{"formula": "GdZrCo4B4", "sg": "P4/mmm", "xc": "r2SCAN meta-GGA", "enthalpy of formation [eV per atom]": -0.53}
{"formula": "NaLa2TaO6", "sg": "P2_1/c", "xc": "r2SCAN, at 300 K with vibrations", "vibrationally corrected r²SCAN volume at 300 K [Å^3/atom]": 14.06}
{"formula": "ScInO3", "sg": "R-3", "xc": "Boltzmann equation in the hybrid HSE06", "wave-like tunneling fraction of κL at 300 K from the Boltzmann transport equation with HSE06 [%]": 3.19, "lattice thermal conductivity anisotropy ratio κ_max/κ_min at 300 K (BTE, HSE06)": 1.03, "κL along the lowest-κL direction (HSE06, 300 K) [W/mK]": 10.7, "average fractional linewidth Γ/ω at T = 300 K from the HSE06 phonon BTE [%]": 1.80, "mean phonon thermal conductivity at 300 K from Boltzmann transport with the HSE06 hybrid functional [W/mK]": 10.96}
{"formula": "Sr3Ag2", "sg": "R-3", "xc": "r2SCAN+rVV10", "degree of current spin polarization (negative when minority-spin dominated) [%]": 0.00, "root-mean-square Fermi speed ⟨v_F²⟩^(1/2) [10⁵ m/s]": 3.57, "minimum plasma frequency over all directions [eV]": 2.22, "resistivity–mean free path product [10⁻¹⁶ Ω m²]": 31.7, "product of bulk resistivity and mean free path along the most favourable axis [10⁻¹⁶ Ω m²]": 25.7, "(ρλ)_max (worst axis) [10⁻¹⁶ Ω m²]": 35.9}
{"formula": "Na5Ge2", "sg": "R-3m", "xc": "r2SCAN+rVV10", "magnetization M [μB per atom]": 0.00}
{"formula": "PrIrIn2", "sg": "Cmcm", "case": "(130) surface", "xc": "r2SCAN meta-GGA", "work function [eV]": 3.80}
{"formula": "RbTl(SO4)2", "sg": "R32", "xc": "r2SCAN+rVV10", "magnetization M [μB per atom]": 0.00}
{"formula": "SrGeO3", "sg": "P-1", "xc": "r2SCAN meta-GGA", "enthalpy of formation [eV per atom]": -2.52}
{"formula": "Mg2SiO4", "sg": "Fd-3m", "xc": "r2SCAN, harmonic", "lowest Γ-point optical phonon frequency (r2SCAN, negative if imaginary) [1/cm]": 209, "highest zone-centre mode frequency from r²SCAN, neglecting LO–TO splitting [1/cm]": 833, "lowest cell-doubling phonon frequency (r2SCAN, negative if imaginary) [1/cm]": 188, "largest-magnitude imaginary frequency in the r2SCAN phonon spectrum (shown as negative, 0 if none) [1/cm]": 0, "upper limit of the r2SCAN phonon spectrum [1/cm]": 976, "⟨ωph⟩ (r2SCAN) [1/cm]": 481, "experimental value": "highest zone-centre phonon 837 cm⁻¹ (spinel, powder, micro-Raman)"}
{"formula": "LaAu3In4", "sg": "P4/mmm", "case": "(112) surface", "xc": "r2SCAN+rVV10", "work function [eV]": 4.16}
{"formula": "Sr3Bi2O", "sg": "Cmcm", "xc": "r2SCAN+rVV10", "transparency bandwidth above the lowest plasmon energy [eV]": 0.24, "width of the photon-energy interval showing hyperbolic behaviour [eV]": 2.11, "C* value in CIELAB colour space": 21, "perceptual lightness L*": 67, "a* (redness/greenness)": -2, "color coordinate b*": 20}
{"formula": "MoZn3", "sg": "Pm-3m", "xc": "linear response in r2SCAN", "λep (r2SCAN, with any SOC correction)": 0.11}
{"formula": "ScNi4Si2", "sg": "P4_2/mnm", "xc": "r2SCAN meta-GGA", "ρ_calc [g/cm^3]": 6.38, "energy relative to the most stable decomposition products [meV/atom]": 41, "atomization energy per atom [eV per atom]": 5.23, "DOS at the Fermi level [per eV per atom]": 0.79}
{"formula": "ZnTe", "sg": "F-43m", "xc": "HSE06 hybrid DFT", "enthalpy of formation [eV per atom]": -0.62, "experimental value": "formation enthalpy -119 kJ/mol (at 298 K)"}
{"formula": "UHfZr2C4", "sg": "R3m", "xc": "r2SCAN meta-GGA", "G-modulus [GPa]": 144, "Young's modulus of elasticity [GPa]": 352}
{"formula": "La3ScS6", "sg": "R-3", "xc": "r2SCAN+rVV10", "enthalpy of formation [eV per atom]": -2.40}